Cd1 Mg2 S4 Zn1 in P4mm, at 1.5 GPa
functional: GGA-PBE
computed minimum vertical band gap: 1.465 eV

Al5P3N2 in R3m
functional: GGA-PBE
formation energy from the elements: -0.61 eV atom⁻¹

Fe3 N1 Rh1 in Pm-3m, +0.8% biaxial strain in the (111) plane
functional: LDA
mean density of states in a window of roughly ±0.2 eV centred on EF: 1.249 states/eV per atom
spin polarisation in the vicinity of the Fermi level: -4.57 %
largest atomic spin magnetic moment: 1.907 μB
energy difference ΔE with respect to the unstrained lattice: 1.064 meV atom⁻¹
mean biaxial stress (tension positive): 2.591 GPa

Mg1 O2 Zn1 in Pmmn, +1.2% uniaxial strain along [001]
functional: GGA-PBE
computed minimum vertical band gap: 1.989 eV
experimental value: Mg1 O2 Zn1 (alloy, P63mc): band gap 4.5 eV (film)

purple plague (AuAl2)
functional: SevenNet-0 (machine-learned potential)
incompressibility: 107 GPa

Bi2 Cl2 O1 S1 in P-4m2
functional: GGA-PBEsol
lowest optical phonon frequency at Γ (imaginary shown as negative): -82.66 cm-1

Bi1 Pb1 Sb1 Si1 in R3m
functional: LAK
computed VBM–CBM gap: 0.00 eV

elpasolite cesium sodium yttrium chloride
functional: GW (G0W0 from PBE)
computed VBM–CBM gap: 7.99 eV

Al2 S1 Se1 in R3m
functional: SCAN
directionally averaged hole effective mass (harmonic mean): 0.531 mₑ

Al5P4As in R3m
functional: GGA-PBE
density: 2.592 g/cm3
⟨dNN⟩: 2.392 Å
a-axis lattice constant: 3.925 Å
lattice parameter c: 48.07 Å
average Al-site bond length (4 nearest neighbors): 2.404 Å

B1 In2 N4 Sc1 in P3m1
functional: GGA-PBEsol
electron effective mass m*: 0.13 mₑ

Au1 Ni2 Sn1 in Fm-3m
functional: MACE-MPA-0 (machine-learned potential)
formation energy from the elements: -0.11 eV atom⁻¹

Cd2 Mg2 Se3 Te1 in P3m1, +3.6% biaxial strain in the (0001) plane
functional: PBE0
computed VBM–CBM gap: 2.52 eV

Ba2ZrPbO6 in Fm-3m, -2% biaxial strain in the (001) plane
functional: PET-OMat-S (machine-learned potential)
atomic volume: 15.3 Å3/atom

Hf1 O2 Pb1 S1 in P4/mmm
functional: SevenNet-0 (machine-learned potential)
atomic volume: 17.4 Å3/atom

Li2SeO3 in Cc
functional: WC
remark: doubtful: it includes the strain energy of another functional's geometry
formation energy from the elements: -1.53 eV atom⁻¹
experimental value: Li2SeO3 (phase not stated): formation enthalpy -1031.8 kJ/mol, or -1.7823 eV/atom (298 K, solution calorimetry)

chalcopyrite copper gallium selenide in I-42d
functional: PET-OMAD-S+D3(BJ) (machine-learned potential)
remark: without LO-TO splitting
highest-frequency Γ mode without LO–TO splitting: 254 cm-1
experimental value: highest zone-centre phonon 273 cm⁻¹ (chalcopyrite, single crystal, E mode, Raman)

I2 Mo1 P2 V1 in P-6m2, at 0.5 GPa
functional: rev-vdW-DF2
mean density of states in a window of roughly ±0.2 eV centred on EF: 0.910 states/eV per atom
spin polarisation in the vicinity of the Fermi level: 55.09 %
largest atomic spin magnetic moment: 1.471 μB

BaCaTi2O6 in Fm-3m
functional: B3LYP
computed minimum vertical band gap: 3.664 eV

Mn1 Sb2 W1 in P-3m1, at 4.5 GPa
functional: GGA-PBE
volumetric change: -6.867 %

NaCl-type barium telluride, -2.4% uniaxial strain along [001]
functional: PBEsol0
computed minimum vertical band gap: 3.268 eV

Cu2AuAg in Pmm2, -0.5% biaxial strain in the (001) plane
functional: GGA-PBEsol
atomic volume: 14.3 Å3/atom

Bi1 Na1 Te2 in I41/amd, +4.5% shear strain between [110] and [001]
functional: GGA-PBEsol
remark: doubtful: the cells may differ in a second way, such as a distortion that only some of them made, so their differences needn't come from the stated change
energy difference ΔE with respect to the unstrained lattice: 1.328 meV atom⁻¹
shear stress: 0.388 GPa

β-dichromium nitride in P-31m, +1.5% biaxial strain in the (0001) plane, other dimensions held
functional: LDA
mean density of states in a window of roughly ±0.2 eV centred on EF: 1.026 states/eV per atom

W2Mo in Fmmm, +1.5% uniaxial strain along [010], other dimensions held
functional: r²SCAN
mean density of states in a window of roughly ±0.2 eV centred on EF: 0.443 states/eV per atom
average band velocity magnitude at EF: 7.851 10⁵ m/s
energy difference ΔE with respect to the unstrained lattice: 5.599 meV atom⁻¹
σ (uniaxial, tension positive): 7.536 GPa

Mg1 O7 Zn6 in C2/m, on the lattice of CdZn6O7
functional: HSE06
computed minimum vertical band gap: 2.655 eV

Pd1 Pt1 Si1 in P-62m, on the lattice of PdNiSi
functional: GGA-PBE
⟨dNN⟩: 2.358 Å
average Pt-site bond length (4 nearest neighbors): 2.343 Å

Ge2 Si1 in P3m1
functional: GGA-PBEsol
lowest optical phonon frequency at Γ (imaginary shown as negative): 60.60 cm-1

HfZrTi2N4 in Pmmm, +1.6% biaxial strain in the (010) plane
functional: LDA
atomic volume: 10.7 Å3/atom

bismuth oxyselenide in I4/mmm, +1.5% uniaxial strain along [001]
functional: PBE+D3(BJ)
lowest optical phonon frequency at Γ (imaginary shown as negative): 48.75 cm-1

Cu1 Ni1 in P-6m2
functional: r²SCAN
electronic density of states at the Fermi level N(EF): 0.696 states/eV per atom

As2 Ga2 In1 P1 in Imm2, -3% biaxial strain in the (001) plane, other dimensions held
functional: GGA-PBEsol
computed minimum vertical band gap: 0.599 eV